{"compound": "Cd₃HgZn₂Se₆", "space_group": "P1", "method": "Stillinger-Weber (force field)", "Hill-averaged shear modulus GH [GPa]": 27.72, "Young's modulus E in the Hill approximation [GPa]": 71.54, "maximum phonon frequency at Γ (simulation cell) [cm-1]": 309.7, "formation energy referenced to the Imm2 phases of Cd₂ZnSe₃ and Hg₂ZnSe₃ [meV atom⁻¹]": 0.089, "isotropic Poisson ratio (VRH)": 0.290, "longitudinal wave velocity of the polycrystalline aggregate [km s⁻¹]": 3.929}
{"compound": "MgCd₄Se₅", "space_group": "I4̄m2", "method": "PET-OMAD-S (machine-learned potential)", "Hill-averaged shear modulus GH [GPa]": 14.01, "Young's modulus E in the Hill approximation [GPa]": 38.42, "elastic stiffness constant C11 [GPa]": 73.16, "elastic stiffness constant C12 [GPa]": 32.33, "elastic stiffness constant C13 [GPa]": 44.39, "elastic stiffness constant C33 [GPa]": 59.16}
{"compound": "D022 NbAl₃", "system": "under uniaxial strain of -1.5% in the [100] direction", "method": "HSE", "remark": "without LO-TO splitting", "highest Γ-point phonon frequency [cm-1]": 372}
{"compound": "Nb₄VCrC₂N₄", "space_group": "Cm", "system": "(100) in-plane biaxial strain of +3%", "method": "GGA-PBEsol", "remark": "without LO-TO splitting", "highest Γ-point phonon frequency [cm-1]": 624}
{"compound": "W₂OF₈", "space_group": "C2/m", "system": "(001) in-plane biaxial strain of +3.6%", "method": "rVV10", "near-Fermi-level density of states (DOS, window half-width ≈ 0.4 eV) [states/eV per atom]": 0.491, "strain energy per atom [meV atom⁻¹]": 2.456, "average in-plane stress (σxx + σyy)/2 (tensile > 0) [GPa]": 0.618}
{"compound": "CdMn₂NAs", "space_group": "Cmcm", "method": "HSE", "total magnetic moment per atom [Bohr magnetons per atom]": 0.00}
{"compound": "ZnInF₆", "space_group": "R3̄", "method": "GGA-PBEsol", "bulk modulus [GPa]": 17}
{"compound": "AlTe", "space_group": "Fm3̄m", "system": "under uniaxial strain of +1.5% in the [001] direction", "method": "vdW-DF-C09", "min. optical phonon freq. at Γ (imag. as negative) [cm-1]": 88.72}
{"compound": "Ti₂NbPt", "space_group": "Fm3̄m", "method": "OFR2", "near-Fermi-level density of states (DOS, window half-width ≈ 0.2 eV) [states/eV per atom]": 1.032, "average electron speed at the Fermi level [10⁵ m/s]": 2.784}
{"compound": "LaAg2Al2", "space_group": "I4/mmm", "system": "at 3 GPa", "method": "PET-OMAD-S (machine-learned potential)", "remark": "doubtful: it relaxed to a cell whose proportions differ from the given one's by over 8%; without LO-TO splitting", "highest Γ-point phonon frequency [cm-1]": 356}
{"compound": "BaCaSn₃O₈", "space_group": "Cm", "method": "MACE-MPA-0+D3(BJ) (machine-learned potential)", "volume per atom [Å³ per atom]": 15.3}
{"compound": "PtGaGe", "space_group": "F4̄3m", "method": "r²SCAN", "near-Fermi-level density of states (DOS, window half-width ≈ 0.2 eV) [states/eV per atom]": 0.317, "average electron speed at the Fermi level [10⁵ m/s]": 9.681, "Hill-averaged shear modulus GH [GPa]": 22.39, "Young's modulus E in the Hill approximation [GPa]": 63.60, "elastic stiffness constant C11 [GPa]": 157.6, "elastic stiffness constant C12 [GPa]": 119.8}
{"compound": "Cs3Au2I", "space_group": "Immm", "system": "-1% uniaxial strain along [001]", "method": "r2SCAN+SOC", "strain energy per atom [meV atom⁻¹]": 0.113, "σ (uniaxial, tension positive) [GPa]": -0.070}
{"compound": "SnPb₇Si₄", "space_group": "P1", "method": "GGA-PBEsol", "calculated band gap Eg [eV]": 0.00}
{"compound": "RbAg₂Cl₃", "space_group": "Immm", "method": "r²SCAN", "unit-cell edge length a [Å]": 4.205, "lattice constant b [Å]": 5.532, "lattice parameter c [Å]": 13.79, "ρ_calc [g/cm^3]": 4.220, "mean nearest-neighbour distance [Å]": 2.749}
{"compound": "AgC₂N₃", "space_group": "Pnma", "system": "under uniaxial strain of -3% in the [001] direction, other dimensions fixed", "method": "B1WC", "calculated lowest direct bandgap [eV]": 5.042}
{"compound": "Li₂SrSnTe₂Se₂", "space_group": "Fmm2", "method": "N12-SX", "calculated band gap Eg [eV]": 1.75}
{"compound": "KLaSTe", "space_group": "R3m", "method": "PET-MAD-S 1.6 (machine-learned potential)", "remark": "without LO-TO splitting", "highest Γ-point phonon frequency [cm-1]": 204}
{"compound": "CdZn₂S₃", "space_group": "P3m1", "system": "pressure: 1.5 GPa", "method": "GW (G0W0@HSE06)", "calculated band gap Eg [eV]": 3.09}
{"compound": "alpha-PbO", "space_group": "P4/nmm", "system": "+1.5% uniaxial strain along [001]", "observed": "PbO (P4/nmm): band gap = 1.94 eV (an indirect gap, at 300 K, by optical absorption, on a single crystal)", "method": "DD-PBE0", "calculated band gap Eg [eV]": 2.04}
{"compound": "VCr₂", "space_group": "C2/m", "method": "r2SCAN+rVV10", "volume per atom [Å³ per atom]": 11.8}
{"compound": "Zr4AuAlN2", "space_group": "P-6m2", "method": "GGA-PBEsol", "min. optical phonon freq. at Γ (imag. as negative) [cm-1]": 61.76, "e-ph resistivity at room temperature (I ∥ ab) [μΩ cm]": 40.86, "phonon resistivity ρph parallel to c at room temperature [μΩ cm]": 106.3, "λep": 0.526, "conduction-electron mean free path at room temperature [nm]": 4.034}
{"compound": "CsMg4P3", "space_group": "P4/mmm", "method": "PET-OMat-S (machine-learned potential)", "elastic stiffness constant C44 [GPa]": 8.48, "isotropic Poisson ratio (VRH)": 0.242, "longitudinal wave velocity of the polycrystalline aggregate [km s⁻¹]": 4.569, "polycrystalline transverse sound velocity [km s⁻¹]": 2.665, "θD^el [K]": 298.4}
{"compound": "ZrGeO₄", "space_group": "I4₁/amd", "method": "HLE17", "electron effective mass m* [m0]": 1.10}